Simulation summary

Formula	Symmetry	Case	experiment	Method	Remark	Result
alpha-PbO2-type tin(IV) oxide	Pbcn, #60	-	SnO2 (Pbcn): band gap 3.74 eV (film, optical transmission)	revPBE0	-	computed smallest direct gap 3.960 eV
ZnSc2Se4	R3m	-	ZnSc2Se4 (Fd-3m): band gap 1.35 eV (powder, diffuse reflectance)	rev-vdW-DF2	-	computed smallest direct gap 1.138 eV
C36H32O4	P-1, #2	at 1 GPa	-	HSE06+D3(BJ)	-	computed smallest direct gap 4.212 eV
LuZrNO2	Imma, #74	-	-	HSE06	-	computed smallest direct gap 1.571 eV; median energy of the optical transitions 7.447 eV
In3Ga2AlP6 (indium gallium aluminum phosphide)	Pm, #6	+4.5% shear strain between [010] and [100]	-	PBEsol+D3	-	computed smallest direct gap 1.034 eV
KScIn2Br6	R3	-	-	HSE06	-	computed smallest direct gap 3.279 eV
cinnabar cadmium(II) telluride	P3_121, #152	-	CdTe (β, F-43m): band gap 1.44 eV (300 K)	HSE06	doubtful	computed smallest direct gap 0.924 eV; median energy of the optical transitions 4.066 eV
C10H2F2O2S2	C2/c, #15	-	-	HSE06+D3	-	computed smallest direct gap 1.961 eV; hole mass (harmonic mean over directions) 4.780 m_e
CaGa4O7	C2/c	+1.5% uniaxial strain along [010], other dimensions held	-	r²SCAN	-	computed smallest direct gap 3.153 eV
Ta3V3N10 (tantalum vanadium nitride)	Amm2, #38	+0.5% biaxial strain in the (001) plane	-	r²SCAN	-	computed smallest direct gap 0.759 eV
krypton	R-3m, #166	-	Kr (Fm-3m): optical gap 10.17 eV (n=1 exciton in vacuum-ultraviolet absorption)	SCAN0	-	computed smallest direct gap 9.784 eV
zirconium titanate	P-42_1m, #113	-1% uniaxial strain along [001]	unstrained ZrTiO4 (alloy, Pbcn): band gap 3.65 eV (diffuse reflectance at room temperature)	PBEsol	-	computed smallest direct gap 2.419 eV
Ba3ZnSe4 (barium zinc selenide)	R-3c, #167	-	-	SG4	-	computed smallest direct gap 1.706 eV
α-germanium(II) selenide	Pnma, #62	+1.5% biaxial strain in the (001) plane	unstrained GeSe (orthorhombic layered, Pnma): smallest direct gap 1.21 eV (300 K, photoreflectance)	PBEsol0	-	computed smallest direct gap 2.082 eV
Al4SnSiS2	I-4, #82	-	-	r²SCAN	-	computed smallest direct gap 1.538 eV
Pb3Zn4S7	Cm	-	-	HSE06	-	computed smallest direct gap 1.983 eV
Mg2Hg2SSe3	R3m	-	-	LDA	doubtful: the gap is so narrow that the bands may be crossed or inverted	computed smallest direct gap 0.093 eV
Li2CuSbS4	Pc, #7	-2% biaxial strain in the (001) plane	-	PBEsol	-	computed smallest direct gap 0.956 eV
Bi2SiN2O2	P-3m1, #164	-	-	HSE06	-	computed smallest direct gap 2.123 eV; hole mass (harmonic mean over directions) 1.136 m_e; median energy of the optical transitions 5.744 eV
C2H18CdN2O12S2	P-1, #2	-0.8% biaxial strain in the (001) plane	-	HSE06+D3	-	computed smallest direct gap 6.896 eV
LiNaTa2S6 (lithium sodium tantalum sulfide)	Amm2, #38	-	-	r²SCAN	-	computed smallest direct gap 1.881 eV
AuGaS2 (gold gallium sulfide)	I-42d, #122	-	-	HSE06	-	computed smallest direct gap 1.046 eV; hole mass (harmonic mean over directions) 0.363 m_e
Pb3As2O8	C2/m, #12	on the lattice of Pb3P2O8	-	LDA	-	computed smallest direct gap 3.197 eV
InGaPAs	Pmm2, #25	-	-	mBEEF	-	computed smallest direct gap 0.739 eV
Zn6S5Se	R3m	-	-	PBEsol	-	computed smallest direct gap 1.563 eV
Cu2CaSiTe4	I-42m	-	-	r²SCAN	-	computed smallest direct gap 1.596 eV
C14H14PtO16	P-1	-	-	rVV10	-	computed smallest direct gap 1.580 eV
CdSn2ZnO4 (cadmium tin zinc oxide)	Imm2, #44	-	-	evGW0@r2SCAN	-	computed smallest direct gap 2.196 eV
SbH3	Ama2	-	-	rev-vdW-DF2	-	computed smallest direct gap 3.027 eV
butter of arsenic	R-3, #148	at 6 GPa	-	B1WC	-	computed smallest direct gap 4.447 eV
magnesium germanium diphosphide	I-42d, #122	at 6 GPa	MgGeP2 (sphalerite, F-43m) at ambient pressure: band gap 2.0 eV	DD-RSH-CAM	-	computed smallest direct gap 1.870 eV
R-diniobium pentoxide	-	+0.75% biaxial strain in the (100) plane	unstrained Nb2O5 (orthorhombic, Pbam): band gap 3.5 eV	DD-r2SCANH	-	computed smallest direct gap 5.402 eV